At the HSE06 level, tetragonal CeInNSe2 [P4/nmm] shows a calculated least direct gap of 1.13 eV.

At the HSE06 level, Ba2NCl [R-3m] shows a calculated least direct gap of 1.94 eV.

According to HSE06, monoclinic rubidium metatitanate [P2_1/m] has a calculated least direct gap of 5.09 eV.

At the HSE06 level, rhombohedral SrThAs2 [R-3m] shows a calculated least direct gap of 1.16 eV and a density of 6.62 g/cm³.

According to r2SCAN+rVV10, trigonal CdSnTeO6 [P312] has a calculated least direct gap of 2.59 eV.

At the r2SCAN+rVV10 level, BNH2 [R3m] shows a calculated least direct gap of 6.07 eV.

At the HSE06 level, Rb2Be2Si2O7 [Pnn2] shows a calculated least direct gap of 6.23 eV.

According to HSE06, monoclinic yttrium carbodiimide [C2/m] has a calculated least direct gap of 3.78 eV.

At the HSE06 level, dolomite-type barium titanium borate shows a calculated least direct gap of 4.37 eV, a density of 4.16 g/cm³ and an energy above competing phases of 1 meV/atom.

At the HSE06 level, orthorhombic InTiO(PO4) [Pna2_1] shows a calculated least direct gap of 2.31 eV.

At the HSE06 level, trigonal Pb3Te2Se [P-3m1] shows a calculated least direct gap of 1.01 eV.

At the HSE06 level, trigonal LaZnGeI [P-3m1] shows a calculated least direct gap of 1.33 eV.

At the HSE06 level, hexagonal barium oxide [P6_3/mmc] shows a calculated least direct gap of 3.51 eV and a density of 5.16 g/cm³. In the lab, BaO (NaCl type, Fm-3m) shows a smallest direct gap of 3.98 eV (single crystal, 2 K, direct gap at X point). In the lab, BaO (cubic, Fm-3m) shows a density of 5.992 g/cm³ (single crystal, 298 K).

According to r2SCAN, trigonal La4O4SeS [P-3m1] has a calculated least direct gap of 2.86 eV.

At the r2SCAN level, monoclinic Ca2Sn3O8 [C2/m] shows a calculated least direct gap of 3.55 eV.

At the HSE06 level, Ag3AsS3 [R3c] shows a calculated least direct gap of 2.42 eV. When it is measured, the smallest direct gap is 2.17 eV (optical absorption).

At the HSE06 level, Ba2PbWO6 [Fm-3m] shows a calculated least direct gap of 2.78 eV, a density of 7.75 g/cm³ and an energy above competing phases of 112 meV/atom.

According to HSE06, BiSBr [Pnma] has a calculated least direct gap of 2.37 eV. Experiment gives BiSBr (Pnma) a smallest direct gap of 2.03 eV (film, photothermal deflection spectroscopy).

According to HSE06, triclinic NaLiW2N2F8 [P1] has a calculated least direct gap of 4.13 eV.

At the HSE06 level, monoclinic KVOF4 [P2_1/c] shows a calculated least direct gap of 5.39 eV.

According to r2SCANh, orthorhombic LiCa3NbN4 [Pnna] has a calculated least direct gap of 3.47 eV and a density of 3.54 g/cm³.

At the HSE06 level, trigonal BaCoIO6 [P312] shows a calculated least direct gap of 4.22 eV.

According to HSE06, rhombohedral InSiTe3 [R-3] has a calculated least direct gap of 1.36 eV.

According to r2SCAN+rVV10, monoclinic LiLu2Al3C4 [Pm] has a calculated least direct gap of 0.79 eV.

At the HSE06 level, BaGa2Te4 [I422] shows a calculated least direct gap of 1.54 eV.

According to HSE06, monoclinic TlGeBrF2 [P2_1/m] has a calculated least direct gap of 3.94 eV.

According to HSE06, YNbO4 [P2/c] has a calculated least direct gap of 5.43 eV, a density of 5.60 g/cm³ and an energy above competing phases of -95 meV/atom. As measured, YNbO4 (C2/c) has an optical gap of 4.3 eV (luminescence excitation spectrum) and a density of 5.52 g/cm³.

At the HSE06 level, Po2O3(CO3) [Cmc21] shows a calculated least direct gap of 4.33 eV.

According to HSE06, tetragonal KMgP [P4/nmm] has a calculated least direct gap of 2.54 eV.

At the HSE06 level, BaAl4O7 [P-31c] shows a calculated least direct gap of 6.51 eV.

At the HSE06 level, monoclinic LiTbW2O8 [P2] (remark: 4f levels left out) shows a calculated least direct gap of 5.15 eV.

According to HSE06, monoclinic Rb2NbO3F [Cm] has a calculated least direct gap of 4.23 eV.